Crystal & Space group & Case & Method & Remark & Result & measured \\
\hline
Ga$_2$EuS$_2$Se$_2$ & Pm & - & DFT-PBE & - & shortest Se nearest-neighbour distance 2.411 Å; maximum first-shell Se–neighbour separation r$_{max}$ 2.483 Å & - \\
AlInO$_3$ & C2/m & uniaxial strain ε = +4.5% along [001] & MACE-MPA-0+D3(BJ) (machine-learned potential) & - & strain energy E$_s$ 15.04 meV per atom; applied uniaxial stress (σ > 0 for tension) 8.972 GPa & - \\
SnSiO4 & P21/c & at 2.5 GPa & DFT-PBEsol & - & mean atomic volume 10 Å3/atom & - \\
CuAu-ordered Ga2AsSb & P-4m2 & +3% biaxial strain in the (001) plane & DFT (r2SCAN) & - & mean atomic volume 27 Å3/atom & - \\
zinc-blende Sn$_{0.5}$Ge$_{0.5}$ & - & uniaxial strain ε = +0.5% along [111] & DFT-PBE & - & mean atomic volume 30 Å3/atom & - \\
In$_4$NP$_2$As & R3m & - & GFN1-xTB (tight binding) & - & single-crystal elastic constant C44 8.87 GPa & - \\
nickel(II) oxide (NiO) & Fm-3m & - & MACE-MPA-0 (machine-learned potential) & - & B$_0$ 199 GPa & bulk modulus 170.4 GPa (rhombohedrally distorted rock salt, single crystal, single-crystal x-ray diffraction under pressure) \\
Ni$_7$Co$_2$Fe$_3$ & P-4m2 & +1.2% (001) biaxial strain & PW91 & - & net magnetic moment μ 1.3 μB per atom & - \\
NbSe2 & - & sheet & PET-MAD-S 1.6 (machine-learned potential) & - & lowest Γ-point phonon frequency excluding acoustic modes (imaginary reported as negative) 109.2 1/cm & - \\
Zr$_2$TiHfO$_8$ & I-42m & (001)-plane biaxial strain: +2.25%, cell clamped out of plane & DFT (r2SCAN) & - & static k value 41 & - \\
AgCuO & Cmme & - & PBE+D3 & - & theoretical E$_g$^dir 0.253 eV & - \\
AlInCu$_2$O$_4$ & P-3m1 & - & vdW-DF-C09 & doubtful & hole effective mass m$_h$* harmonically averaged over directions 3.528 mₑ & - \\